## Gd6MnPo2 (space group P-62m)
HSE06 results
calculated E_gap: 0.0 eV

## ScHf3 (space group Cmcm)
r2SCAN results
modulus of rigidity: 60 GPa
Young's modulus: 148 GPa

## cubic SnBaO3 (space group Pm-3m)
r2SCAN with the gap of HSE06, with independent particles results
film k at 532 nm: 0.00
thin-film refractive index (n) at λ = 532 nm: 2.07

## HfRb2O3 (space group Pnma), temperature: 300
Boltzmann equation in r2SCAN results
average κ_L at 300 K (BTE, r2SCAN): 1.10 W m-1 K-1
smallest principal value of the lattice thermal conductivity tensor at 300 K calculated with the r²SCAN functional: 0.65 W m-1 K-1
ratio of the largest to the smallest principal lattice thermal conductivity at 300 K calculated with r2SCAN: 2.93
average frequency-normalised phonon broadening at 300 K at the r2SCAN level: 7.7 %
coherence fraction κ_C/(κ_P + κ_C) at 300 K from r2SCAN BTE calculations: 22.16 %

## Ba3Sc2O6 (space group I4/mmm)
Boltzmann equation in r2SCAN results
coherence fraction κ_C/(κ_P + κ_C) at 300 K from r2SCAN BTE calculations: 8.30 %
max/min LTC anisotropy at 300 K (DFT-r2SCAN + BTE): 1.55
lattice thermal conductivity along the least conductive direction at 300 K (BTE, r2SCAN): 3.26 W m-1 K-1
average phonon broadening relative to mode frequency at 300 K from the BTE with the r2SCAN functional: 2.67 %
directionally averaged lattice contribution to the thermal conductivity at 300 K (DFT, r2SCAN): 4.45 W m-1 K-1

## Mg23Sr6 (space group Fm-3m)
first-order quasi-harmonic phonons in HSE06 (with r2SCAN's k-mesh correction) results
proportion of the positive thermal expansion contribution cancelled by negative-Grüneisen phonons at 300 K in HSE06: 0.00 %

## BIBO (BiB3O6)
HSEsol results
volume: 11 A^3/atom
experiment: volume 11.13 Å³/atom (diffraction)

## AgBiO3 (space group R-3)
r2SCAN results
average C_abs/V of a small sphere in water (λ = 400–700 nm): 16.9 μm² per μm³